DFT results

As measured, Ni (Fm-3m) has a volume of 10.94 Å³/atom (293 K, diffraction). Calculations on Ni (Fm-3m) with r2SCAN+D3 yield a cell volume per atom of 10.4 A^3/atom. With B3LYP, we obtain for MgCu2-type CaAl2 a single-crystal elastic constant C33 of 105 GPa, a single-crystal elastic constant C44 of 33.4 GPa and a single-crystal elastic constant C66 of 33.4 GPa. Measurements on IrAs3 (Im-3) find a = 8.467 Å (skutterudite, 298 K). Calculations on skutterudite iridium triarsenide with revTPSS yield a unit-cell parameter a of 8.490 Å. In experiments on CaO (Fm-3m), a = 4.81 Å (face-centred cubic). With HSEsol, we obtain for calcia a unit-cell parameter a of 4.753 Å. Experiment gives ZnBr2 (I41/acd) a volume of 29.42 Å³/atom (diffraction). With HSE06 hybrid DFT, we obtain for zinc dibromide (#142) (remark: it relaxed far from the starting structure) a cell volume per atom of 35.1 A^3/atom. With RPBE, we obtain for α-titanium silicocarbide a net magnetic moment μ of 0.00 Bohr magnetons per atom. Calculations on Ba5In4Te4S7 (#44) with DFT (PBEsol) yield an E_form of -1.32 eV per atom. In experiments on ZnS (F-43m), the highest zone-centre phonon is 277 cm⁻¹ (Raman scattering at room temperature). With r2SCAN-L, we obtain for zinc-blende ZnS (#216) (remark: without LO-TO splitting) a maximum zone-center phonon frequency (no LO-TO splitting) of 268 1/cm. As measured, BP (F-43m) has a = 4.538 Å (sphalerite, 298 K, low-temperature form). With r2SCAN0, we obtain for zinc-blende boron monophosphide (#216) a unit-cell parameter a of 4.520 Å. When NaI (Fm-3m) is measured, the volume is 33.90 Å³/atom (diffraction). With r2SCAN0, we obtain for B1 sodium iodide a cell volume per atom of 33.6 A^3/atom. Experiment gives BiVO4 (C2/c) a bulk modulus of 150 GPa. With MS2, Reuss's bound, as under hydrostatic pressure, we obtain for dreyerite (bismuth orthovanadate) a bulk modulus K of 118 GPa. Measurements on ZnMoO4 (P-1) find a formation enthalpy of -1139.7 kJ/mol, or -1.9687 eV/atom. Calculations on zinc molybdenum oxide (#2) with BLYP yield an E_form of -1.98 eV per atom. When LaN (Fm-3m) is measured, the Debye temperature is 300 K (B1, calorimetric, computed per mole of metal atoms, not per mole of all atoms, low-temperature specific heat). Calculations on rock-salt lanthanum mononitride with rev-vdW-DF2 yield a longitudinal sound velocity of 5.66 km/s, a speed of sound (shear) of 3.19 km/s and a Debye characteristic temperature of 400 K. Experiment gives VPt3 (I4/mmm) a formation enthalpy of -110 kJ/mol, or -0.284 eV/atom (direct synthesis calorimetry at 1473 K). Calculations on TiAl3-type VPt3 with PET-OMATPES (a learned potential that was trained on r2SCAN), at its own relaxed structure and not DFT's yield an E_form of -0.52 eV per atom. Experimentally, BAs (F-43m) has a volume of 13.63 Å³/atom (diffraction). With DFT-LDA, we obtain for zinc-blende boron monoarsenide a cell volume per atom of 13.2 A^3/atom. Calculations on CeRu2Si2 (#139) with HSEsol yield a μ_spin(Ce) of 0.96 Bohr magnetons.